Calculated properties

At the DFT-r2SCAN level, AlCr2TiN4 (P3m1) shows a max. atomic moment of 2.63 μB, a volume magnetization μ0M of 0.01 T, a magnitude of the spin polarization at the Fermi level of 24 % and an energy of the lowest non-ferromagnetic order relative to the ferromagnetic state of -224 meV per magnetic atom.
According to r2SCAN+U, Sr₃Cr₂O₇ (I4/mmm, No. 139) has a max. atomic moment of 1.63 μB, a volume magnetization μ0M of 0.00 T and an energy of the lowest non-ferromagnetic order relative to the ferromagnetic state of -53 meV per magnetic atom.
At the DFT-r2SCAN level, Ca₆La₂NiMn₃Ge₄O₂₄ (R-3, No. 148) shows a max. atomic moment of 2.47 μB, a volume magnetization μ0M of 0.30 T and an energy of the lowest non-ferromagnetic order relative to the ferromagnetic state of 5 meV per magnetic atom.
At the DFT-r2SCAN level, Hf₆V₂Ge (P-62m, No. 189) shows a max. atomic moment of 2.02 μB, a volume magnetization μ0M of 0.24 T, a magnitude of the spin polarization at the Fermi level of 7 % and an energy of the lowest non-ferromagnetic order relative to the ferromagnetic state of 11 meV per magnetic atom.
According to DFT-r2SCAN, Mn₄BeAlB₄ (Pmma, No. 51) has a max. atomic moment of 2.39 μB, a volume magnetization μ0M of 0.00 T, a magnitude of the spin polarization at the Fermi level of 0.00 % and an energy of the lowest non-ferromagnetic order relative to the ferromagnetic state of -92 meV per magnetic atom.
At the r2SCAN+U level, Ba₂NiPdO₅ (P4/nmm, No. 129) shows a max. atomic moment of 1.39 μB, a volume magnetization μ0M of 0.00 T, a magnitude of the spin polarization at the Fermi level of 100 % and an energy of the lowest non-ferromagnetic order relative to the ferromagnetic state of 9 meV per magnetic atom.
At the r2SCAN+rVV10 level, KMnSb (P4/nmm, No. 129) shows a max. atomic moment of 4.25 μB, a volume magnetization μ0M of 0.00 T and an energy of the lowest non-ferromagnetic order relative to the ferromagnetic state of -285 meV per magnetic atom. Experiment gives it an ordered moment of 4 μB (for Mn, give or take 0.1, at 11 K, by neutron diffraction, on a powder).
At the DFT-r2SCAN level, MnBe3 (I4/mmm) (remark: the magnetic order is undecided) shows a max. atomic moment of 1.01 μB, a volume magnetization μ0M of 0.08 T, a magnitude of the spin polarization at the Fermi level of 51 % and an energy of the lowest non-ferromagnetic order relative to the ferromagnetic state of -0.2 meV per magnetic atom.
According to r2SCAN+rVV10, NiSO3·5H2O (P1) has a max. atomic moment of 1.64 μB, a volume magnetization μ0M of 0.00 T and an energy of the lowest non-ferromagnetic order relative to the ferromagnetic state of -1 meV per magnetic atom.
According to r2SCAN+U, NiFeHTeO6 (P21) has a max. atomic moment of 3.97 μB, a volume magnetization μ0M of 0.00 T and an energy of the lowest non-ferromagnetic order relative to the ferromagnetic state of -69 meV per magnetic atom.
At the r2SCAN+rVV10 level, pyrite-type cobalt ditelluride shows a max. atomic moment of 1.10 μB, a volume magnetization μ0M of 0.18 T, a magnitude of the spin polarization at the Fermi level of 82 % and an energy of the lowest non-ferromagnetic order relative to the ferromagnetic state of 119 meV per magnetic atom.
At the r2SCAN+rVV10 level, RuSi₂O₇ (P2₁/m, No. 11) (remark: the magnetic order is undecided) shows a max. atomic moment of 1.00 μB, a volume magnetization μ0M of 0.00 T and a magnitude of the spin polarization at the Fermi level of 0.00 %.
According to DFT-r2SCAN, MnCoNi2Be2 (P4mm) has a max. atomic moment of 3.58 μB, a volume magnetization μ0M of 0.16 T, a magnitude of the spin polarization at the Fermi level of 51 % and an energy of the lowest non-ferromagnetic order relative to the ferromagnetic state of -97 meV per magnetic atom.
At the r2SCAN+rVV10 level, VSBr (P2₁/m, No. 11) (remark: the magnetic order is undecided) shows a max. atomic moment of 1.72 μB, a volume magnetization μ0M of 0.35 T and an energy of the lowest non-ferromagnetic order relative to the ferromagnetic state of 1 meV per magnetic atom.
At the DFT-r2SCAN level, Mn₂Co₄Ga (R-3m, No. 166) shows a max. atomic moment of 3.21 μB, a volume magnetization μ0M of 1.80 T, a magnitude of the spin polarization at the Fermi level of 1 % and an energy of the lowest non-ferromagnetic order relative to the ferromagnetic state of 62 meV per magnetic atom.
According to DFT-r2SCAN, V₈WGe (Amm2, No. 38) has a max. atomic moment of 0.95 μB, a volume magnetization μ0M of 0.00 T and a magnitude of the spin polarization at the Fermi level of 0.00 %.